Computed values

Task: estimate the HSE06 result for MgAl2GeN4 in I-42m.
Answer: net spin moment 0.00 μ_B/atom

Task: estimate the r2SCAN+U result for the bismuth vanadium oxide Bi3V16O32 in P1 (remark: the magnetic order is undecided).
Answer: largest local moment 1.39 Bohr magnetons, saturation magnetic polarisation Js 0.46 T and lowest energy among non-FM spin configurations, referenced to FM 1.2 meV per magnetic atom

Q: What does AFQMC on the volume (with the RPA's size correction) give for CuAlGeS4 in I-4?
A: The auxiliary-field QMC bulk modulus B is 53 GPa, the AFQMC atomic volume is 20.18 Å3/atom and the AFQMC volume correction is -1.1 %.

Experimentally, Bi3Ru3O11 (Pn-3) has a density of 8.8 g/cm³ (Bi3GaSb2O11 type, directly measured, not X-ray density).
Task: estimate the r²SCAN result for KSbO3-type Bi3Ru3O11.
Answer: density 9.10 g/cm^3, decomposition energy ΔEd (compound minus competing phases) -7 meV/atom, atomization energy per atom 4.59 eV atom⁻¹ and DOS at EF 0.21 per eV per atom

In experiments on Al4SiC4 (P63mc), the volume is 11.20 Å³/atom (298 K, diffraction).
Task: estimate the r2SCAN+rVV10 result for Al4SiC4 in P63mc.
Answer: average volume per atom 11.2 Å3/atom

Q: What does r²SCAN give for the (100) facet of Mn2Fe5Al intermetallic in I4/mmm?
A: The surface energy γ is 2.14 J/m2.

Task: estimate the r²SCAN result for Fe3Ni4Ga intermetallic in I4/mmm.
Answer: net spin moment 1.40 μ_B/atom

Q: What does derived from the RPA on the spins' coupling (on r2SCAN+U's orbitals) give for defect chalcopyrite MnGa2S4 (remark: too small to rank the orders)?
A: The EFM − E_AFM for the lowest antiparallel configuration (RPA) is 2 meV per magnetic atom.

Task: estimate the r2SCAN+U result for GeV2O6 in P-1.
Answer: average volume per atom 10.3 Å3/atom

Task: estimate the HSE06 result for the indium aluminum nitride In2AlN3 in Cmc21.
Answer: theoretical minimum direct energy gap 2.06 eV

Q: What does r²SCAN give for the calcium scandium fluoride CaSc2F8 in I-42m?
A: The net spin moment is 0.00 μ_B/atom.

Task: estimate the r²SCAN result for the (331) facet of lithium copper telluride LiCuTe in F-43m.
Answer: surface energy γ 0.58 J/m2

Q: What does the RPA on formation and cohesion (on r2SCAN's orbitals) give for the manganese nickel silicide MnNiSi2 in P21/m?
A: The RPA atomization energy per atom is 4.17 eV atom⁻¹.

Q: What does r2SCAN+rVV10 give for ordered CuIn0.5Ga0.5S2 in I-4?
A: The shear modulus μ is 32 GPa and the Young's modulus is 84 GPa.

In experiments on NbS3 (P-1), the density is 4.143 g/cm³ (distorted ZrSe3 type).
Task: estimate the r2SCAN+rVV10 result for NbS3-I in P-1.
Answer: density 4.09 g/cm^3, decomposition energy ΔEd (compound minus competing phases) 21 meV/atom and atomization energy per atom 4.95 eV atom⁻¹

Q: What does r²SCAN give for the iron aluminum silicide Fe4Al3Si in I4/mmm?
A: The largest local moment is 1.80 Bohr magnetons, the saturation magnetic polarisation Js is 0.00 T, the absolute DOS spin polarization at EF is 0.00 % and the lowest energy among non-FM spin configurations, referenced to FM is -37 meV per magnetic atom.